- CdZn2SeTe2 (P2), +2.4% uniaxial strain along [010]: Stillinger-Weber (force field) (remark: doubtful: it relaxed to a cell whose proportions differ from the given one's by over 8%; without LO-TO splitting) top optical phonon 266 cm⁻¹
- Y2CuAu (Fm-3m): PBEsol (remark: without LO-TO splitting) top optical phonon 164 cm⁻¹
- CsRbGeBr4 (I4mm), +2% biaxial strain in (110), no Poisson relaxation: r2SCAN+D3(BJ)-ATM (remark: without LO-TO splitting) top optical phonon 129 cm⁻¹
- AgAuCl4 (C2/c), +2% biaxial strain in the (001) plane: rVV10 (remark: without LO-TO splitting) top optical phonon 319 cm⁻¹
- AuCuIn2O4 (P-6m2), under 4 GPa pressure: r2SCAN (remark: without LO-TO splitting) top optical phonon 730 cm⁻¹
- MnTe2 (P-3m1): rVV10 (remark: without LO-TO splitting) top optical phonon 218 cm⁻¹ [expt.: MnTe2 (Pa-3): highest zone-centre phonon 183 cm⁻¹ (single crystal, polarised Raman scattering)]
- alpha-PbO2-type GeO2, +1.8% shear, axes [001] and [010]: HSE06 (remark: without LO-TO splitting) top optical phonon 835 cm⁻¹ [expt.: unstrained GeO2 (rutile-type, P42/mnm): highest zone-centre phonon 873 cm⁻¹ (300 K, micro-Raman spectroscopy)]
- FrLuTe2 (P6_3/mmc): PBEsol (remark: without LO-TO splitting) top optical phonon 153 cm⁻¹
- FeGaSn (F-43m): PET-OMat-S (machine-learned potential) (remark: not the ground state; without LO-TO splitting) top optical phonon 193 cm⁻¹
- SrCaAu2Ga2 (P-3m1), +0.75% uniaxial strain parallel to [1-100]: PBEsol (remark: without LO-TO splitting) top optical phonon 209 cm⁻¹
- ZrN2O6F2 (P-3m1): SevenNet-0+D3(BJ) (machine-learned potential) (remark: without LO-TO splitting) top optical phonon 1093 cm⁻¹
- Al4BSb5 (R3m): SevenNet-0 (machine-learned potential) (remark: without LO-TO splitting) top optical phonon 469 cm⁻¹
- LaNiO4 (P-1), -1% uniaxial strain parallel to [001]: PET-OMat-S (machine-learned potential) (remark: without LO-TO splitting) top optical phonon 817 cm⁻¹
- Pd3In2S2 (R-3m): PET-OMAD-S (machine-learned potential) (remark: without LO-TO splitting) top optical phonon 351 cm⁻¹
- Co3Ga2Ge (Cmmm): PET-OMat-S (machine-learned potential) (remark: without LO-TO splitting) top optical phonon 248 cm⁻¹
- ScGaBi2S6 (Pm): r2SCAN (remark: without LO-TO splitting) top optical phonon 355 cm⁻¹